{"compound": "CrFe₃Si₄", "space_group": "R3", "method": "PBEsol", "density [g/cm³]": 6.280, "mean distance to the nearest neighbour [Å]": 2.262, "lattice constant a [Å]": 6.272, "lattice constant c [Å]": 7.728, "mean distance from the Fe site to its 13 nearest neighbours [Å]": 2.542}
{"compound": "TaNbS₃Se", "space_group": "P3m1", "method": "PBE+D3(BJ)", "density [g/cm³]": 6.391, "mean distance to the nearest neighbour [Å]": 2.486, "lattice constant a [Å]": 3.330, "lattice constant c [Å]": 12.15, "mean distance from the Nb site to its 6 nearest neighbours [Å]": 2.524}
{"compound": "CsMgCl₃", "space_group": "R-3m", "method": "PBEsol", "density [g/cm³]": 3.266, "mean distance to the nearest neighbour [Å]": 2.710, "lattice constant a [Å]": 7.191, "lattice constant c [Å]": 26.93, "mean distance from the Mg site to its 6 nearest neighbours [Å]": 2.494, "lab value": "CsMgCl3 (hexagonal, CsNiCl3 type, P63/mmc): density 3.09 g/cm³ (single crystal, X-ray density)"}
{"compound": "TaNb₆P₇", "space_group": "R-3m", "method": "PBE", "density [g/cm³]": 6.953, "mean distance to the nearest neighbour [Å]": 2.529, "lattice constant a [Å]": 3.587, "lattice constant c [Å]": 61.43, "mean distance from the P site to its 6 nearest neighbours [Å]": 2.535}
{"compound": "β-quartz GeO2", "space_group": "P6222", "method": "PBEsol", "density [g/cm³]": 3.521, "mean distance to the nearest neighbour [Å]": 1.738, "lattice constant a [Å]": 5.382, "lattice constant c [Å]": 5.902, "shortest distance from Ge to another atom [Å]": 1.738, "lab value": "GeO2 (amorphous): density 3.629 g/cm³"}
{"compound": "In₄Ga₂Sb₃As₃", "space_group": "Cm", "method": "PBEsol", "density [g/cm³]": 5.600, "mean distance to the nearest neighbour [Å]": 2.616, "lattice constant a [Å]": 19.03, "lattice constant b [Å]": 4.348, "lattice constant c [Å]": 8.753, "β of the conventional cell [°]": 103.3}
{"compound": "BaSrHfZrO6", "space_group": "Pmmm", "method": "PBEsol", "density [g/cm³]": 6.878, "mean distance to the nearest neighbour [Å]": 2.243, "lattice constant a [Å]": 4.145, "lattice constant b [Å]": 5.865, "lattice constant c [Å]": 5.866, "mean distance from the Sr site to its 12 nearest neighbours [Å]": 2.921}
{"compound": "KAgO", "space_group": "I4/mmm", "method": "PBEsol", "density [g/cm³]": 4.172, "mean distance to the nearest neighbour [Å]": 2.245, "lattice constant a [Å]": 9.760, "lattice constant c [Å]": 5.447, "mean distance from the Ag site to its 2 nearest neighbours [Å]": 2.035, "lab value": "a = 9.925, c = 5.458 Å; KAgO (tetragonal, I-4): density 4.01 g/cm³ (directly measured density)"}
{"compound": "ZrOS", "space_group": "P-4m2", "system": "under 10 GPa pressure", "method": "PBEsol", "density [g/cm³]": 5.038, "mean distance to the nearest neighbour [Å]": 2.240, "shortest distance from Zr to its first shell of neighbours [Å]": 2.152, "longest distance from Zr to its first shell of neighbours [Å]": 2.328, "change in volume [%]": -19.17, "lab value": "ZrOS (cubic, P213) at ambient pressure: density 4.87 g/cm³"}
{"compound": "HgCd₃S₂Te₂", "space_group": "P3m1", "method": "PBEsol", "density [g/cm³]": 6.030, "mean distance to the nearest neighbour [Å]": 2.618, "lattice constant a [Å]": 4.364, "lattice constant c [Å]": 28.62, "mean distance from the Cd site to its 4 nearest neighbours [Å]": 2.698}
{"compound": "Sr3Zr2HfO9", "space_group": "P-3m1", "method": "PBE", "density [g/cm³]": 5.892, "mean distance to the nearest neighbour [Å]": 2.250, "lattice constant a [Å]": 5.887, "lattice constant c [Å]": 7.210, "mean distance from the Sr site to its 12 nearest neighbours [Å]": 2.944}
{"compound": "orthorhombic BaF2", "space_group": "Pnma", "method": "PBE", "density [g/cm³]": 5.225, "mean distance to the nearest neighbour [Å]": 2.647, "lattice constant a [Å]": 6.791, "lattice constant b [Å]": 4.109, "lattice constant c [Å]": 7.987, "mean distance from the Ba site to its 7 nearest neighbours [Å]": 2.691, "lab value": "density 5.409 g/cm³ (orthorhombic)"}
{"compound": "ZrSnO₄", "space_group": "P-4m2", "method": "PBE", "density [g/cm³]": 6.466, "mean distance to the nearest neighbour [Å]": 2.049, "lattice constant a [Å]": 3.600, "lattice constant c [Å]": 5.428, "mean distance from the O site to its 2 nearest neighbours [Å]": 2.049}
{"compound": "In₄PAs₃", "space_group": "P3m1", "method": "PBE", "density [g/cm³]": 5.166, "mean distance to the nearest neighbour [Å]": 2.638, "lattice constant a [Å]": 4.322, "lattice constant c [Å]": 14.21, "mean distance from the In site to its 4 nearest neighbours [Å]": 2.653}
{"compound": "LuGdIn₂", "space_group": "Fm-3m", "method": "PBE", "density [g/cm³]": 8.814, "mean distance to the nearest neighbour [Å]": 3.252, "lattice constant a [Å]": 7.509, "mean distance from the Gd site to its 8 nearest neighbours [Å]": 3.252}
{"compound": "Sn₂Si₃GeSb₈", "space_group": "Pm", "method": "r2SCAN", "density [g/cm³]": 5.138, "mean distance to the nearest neighbour [Å]": 2.654, "lattice constant a [Å]": 10.47, "lattice constant b [Å]": 4.035, "lattice constant c [Å]": 10.60, "β of the conventional cell [°]": 98.88}
{"compound": "PtAs₂", "space_group": "C2/c", "method": "LDA", "density [g/cm³]": 9.925, "mean distance to the nearest neighbour [Å]": 2.410, "lattice constant a [Å]": 7.136, "lattice constant b [Å]": 6.154, "lattice constant c [Å]": 6.138, "β of the conventional cell [°]": 121.1, "lab value": "PtAs2 (sperrylite, Pa-3): density 10.58 g/cm³ (natural crystal)"}
{"compound": "GeSi₃O₈", "space_group": "Pmmm", "method": "PBEsol", "density [g/cm³]": 4.776, "mean distance to the nearest neighbour [Å]": 1.786}
{"compound": "EuMg₂Bi₂", "space_group": "P-3m1", "method": "PBEsol", "density [g/cm³]": 6.833, "mean distance to the nearest neighbour [Å]": 2.997, "lattice constant a [Å]": 4.765, "lattice constant c [Å]": 7.644, "mean distance from the Eu site to its 6 nearest neighbours [Å]": 3.316, "lab value": "a = 4.77, c = 7.846 Å (single crystal, single-crystal X-ray diffraction at 200 K)"}
{"compound": "Mg₂SnTiO₆", "space_group": "P4mm", "method": "PBE", "density [g/cm³]": 3.776, "mean distance to the nearest neighbour [Å]": 1.934, "lattice constant a [Å]": 5.298, "lattice constant c [Å]": 4.875, "mean distance from the Mg site to its 12 nearest neighbours [Å]": 2.733}
{"compound": "Ga₄Al₄N₇As", "space_group": "Cm", "method": "PBEsol", "density [g/cm³]": 4.800, "mean distance to the nearest neighbour [Å]": 1.934, "lattice constant a [Å]": 21.98, "lattice constant b [Å]": 3.225, "lattice constant c [Å]": 5.650, "β of the conventional cell [°]": 104.7}
{"compound": "AuGaSSe", "space_group": "P3m1", "method": "PBE+D3(BJ)", "density [g/cm³]": 6.573, "lattice constant a [Å]": 4.095, "lattice constant c [Å]": 6.570}
{"compound": "antifluorite Na₂Se", "method": "PBEsol", "density [g/cm³]": 2.664, "mean distance to the nearest neighbour [Å]": 2.935, "lattice constant a [Å]": 6.779, "mean distance from the Na site to its 4 nearest neighbours [Å]": 2.935, "lab value": "density 2.58 g/cm³ (CaF2 type), a = 6.823 Å (antifluorite)"}
{"compound": "La₂YSc₃O₉", "space_group": "P-3m1", "method": "PBE", "density [g/cm³]": 5.271, "mean distance to the nearest neighbour [Å]": 2.141, "lattice constant a [Å]": 5.752, "lattice constant c [Å]": 7.098, "mean distance from the Sc site to its 6 nearest neighbours [Å]": 2.047}